tetragonal NaLaBiI [P4/mmm] by PBE+D3 (remark: doubtful) → shear modulus (VRH average) 17.39 GPa, Hill-averaged Young's modulus 44.83 GPa, single-crystal elastic constant C11 57.85 GPa, single-crystal elastic constant C12 46.41 GPa, single-crystal elastic constant C13 8.21 GPa, single-crystal elastic constant C33 78.72 GPa
cubic BaSrZr₂O₆ [Fm3̄m] by PET-MAD-S 1.6 (machine-learned potential) → volume 14.5 A^3/atom
tetragonal ordered Cd₀.₅Zn₀.₅S [P4̄m2], -0.5% biaxial strain in the (110) plane by Stillinger-Weber (force field) → volume 22.0 A^3/atom
hexagonal HfLu [P6̄m2] by WC → volume 24.0 A^3/atom
SrSnO3 [Imma] by GGA-PBE → conduction-band effective mass 0.35 mₑ
rhombohedral KLiTa₂O₆ [R3] by GGA-PBE → conduction-band effective mass 0.67 mₑ
simple cubic tin by GGA-PBE → density of electronic states g(E) within roughly 0.4 eV on either side of the Fermi level 0.578 states/eV per atom, largest normal-mode wavenumber at the simulation cell's Brillouin-zone center 109.5 1/cm
MoSSe, ultrathin sheet, +2.4% uniaxial strain along a shortest lattice vector by GLLB-SC → theoretical energy band gap 1.94 eV
cubic Ca₃NP [Pm3̄m] by LDA → volume 19.9 A^3/atom; vs expt.: volume 21.16 Å³/atom (diffraction)
rhombohedral LiICl₂ [R3̄m] by PBEsol+D3(BJ) → single-crystal elastic constant C44 -68.87 GPa
monoclinic WSeTe [Cm], -0.8% biaxial strain in the (001) plane by rVV10 → a 28.07 angstrom, lattice parameter b 3.444 angstrom, unit-cell parameter c 6.019 angstrom, crystallographic density D_x 9.103 g cm⁻³, ⟨d_NN⟩ 2.637 angstrom, shortest Te–neighbor distance in the first coordination shell 2.741 angstrom
Bi2In2SeTe5, sheet by GGA-PBEsol → orientationally averaged effective hole mass (harmonic average) 0.239 mₑ
SrTiO3 [P4mm] by rev-vdW-DF2 → volume 12.0 A^3/atom; vs expt.: SrTiO3 (Pm-3m): volume 11.91 Å³/atom (diffraction)
orthorhombic BaCaSn₂O₆ [Pmm2] by SevenNet-l3i5 (machine-learned potential) (remark: without LO-TO splitting) → highest-frequency Γ mode without LO–TO splitting 715 1/cm
tetragonal NaSr₂SiI [P4mm], -1% uniaxial strain along [001] by r²SCAN → volume 43.1 A^3/atom
SiO2 [I41/amd] by LDA (VWN) → theoretical energy band gap 5.74 eV; vs expt.: SiO2 (hexagonal, P3121): band gap 8.9 eV (direct)